First-principles data

[r2SCAN] monoclinic ScHfAg (No. 11): density of states within about 0.4 eV of the Fermi energy = 0.811 states/eV per atom
[r2SCAN] tetragonal Ag2HgSnS4 (No. 121), uniaxial strain ∥ [001]: +0.5%: strain energy per atom = 0.050 meV per atom, uniaxial stress (tension positive) = 0.129 GPa
[PBEsol+D3(BJ)] In2S3 (Imm2), +1% uniaxial strain along [100]: strain energy per atom = 0.364 meV per atom, uniaxial stress (tension positive) = 0.608 GPa
[HSE06] hexagonal TiZnGa (No. 187): bulk modulus = 121 GPa
[r2SCAN+SOC] tetragonal Hf2ZrCuN (No. 123): atomic volume = 16.7 Å^3/atom
[r2SCAN] orthorhombic LaSc2In2N5 (No. 44): atomic volume = 13.3 Å^3/atom
[MACE-MPA-0 (machine-learned potential)] tetragonal HfZrTa2Ge2 (No. 107), uniaxial strain ∥ [110]: +1% (remark: without LO-TO splitting): maximum zone-center phonon frequency (no LO-TO splitting) = 225 cm^-1
[PBEsol] hexagonal CaAuGe (No. 194): atomic volume = 21.1 Å^3/atom [experiment: CaAuGe (Pnma): volume = 20.76 Å³/atom (diffraction)]
[PBEsol] tetragonal Sc2CdSi2 (No. 127): atomic volume = 17.9 Å^3/atom
[r2SCAN] tetragonal YTiPO (No. 129), at the lattice parameters of YRuPO: basal-plane resistivity due to electron-phonon scattering at 300 K = 32.17 μΩ-cm, phonon resistivity ρph parallel to c at T = 300 K = 1198 μΩ-cm, EPC constant λ = 0.604, mean free path of electrons at 300 K = 5.218 nm
[PBEsol] monoclinic Au2ZnSiSe2S2 (No. 5): E_f = -0.30 eV per atom
[PBEsol] ScZr3 (Pmm2): GH = 44.89 GPa, polycrystalline Young's modulus (Hill) = 115.2 GPa, ħω_p (directional average) = 3.023 eV, direction-averaged ρλ = 21.11 10⁻¹⁶ Ω m², Poisson's ratio (Hill) = 0.283, aggregate compressional wave velocity VP = 5.029 km/s
[LDA] tetragonal TiMoN (No. 123): atomic volume = 11.5 Å^3/atom
[r2SCAN] orthorhombic Au5Ag (No. 65), uniaxial strain ∥ [010]: +1% (remark: without LO-TO splitting): maximum zone-center phonon frequency (no LO-TO splitting) = 147 cm^-1
[SevenNet-l3i5 (machine-learned potential)] chalcopyrite zinc silicon nitride (remark: without LO-TO splitting): maximum zone-center phonon frequency (no LO-TO splitting) = 863 cm^-1
[DD-r2SCANH] InAl3Se4 (P63mc): calculated smallest valence-to-conduction band gap at the same k-point = 2.911 eV
[r2SCAN] Y3SbSe2 (Immm), on the lattice of Y3SbTe2: density of states within about 0.2 eV of the Fermi energy = 0.514 states/eV per atom
[N12] tetragonal Cs2LiCdF6 (No. 139) (remark: doubtful: the average over energy may be far from the value at the Fermi level itself, and can even change the other way): density of states within about 0.2 eV of the Fermi energy = 1.025 states/eV per atom
[r2SCAN+D3(BJ)] HgZn3TeS3 (Cm): electron effective mass m* = 0.14 m_e
[r2SCAN] rhombohedral KNbO3 (R3m), +4.5% uniaxial strain along [11-20], other dimensions held: mean NN distance = 2.051 Å, min. O–1NN distance = 1.872 Å, distance from oxygen to the furthest atom in its first coordination sphere = 2.252 Å
[PET-MAD-S 1.6 (machine-learned potential)] tetragonal Cs2SCl4IBr (No. 107): bulk modulus = 11 GPa
[PET-OMat-S (machine-learned potential)] half-Heusler lithium zinc arsenide, at 3 GPa: atomic volume = 16.9 Å^3/atom
[PBEsol] orthorhombic Zn2VN3 (No. 36), at the lattice parameters of Zn2TaN3: calculated bandgap = 1.20 eV [experiment: Zn2VN3 (alloy, P63mc): band gap = 2.15 eV (film, optical transmittance edge)]
[r2SCAN+rVV10] trigonal Ca2SCl2 (No. 164): hole eff. mass (directional harmonic avg.) = 1.016 m_e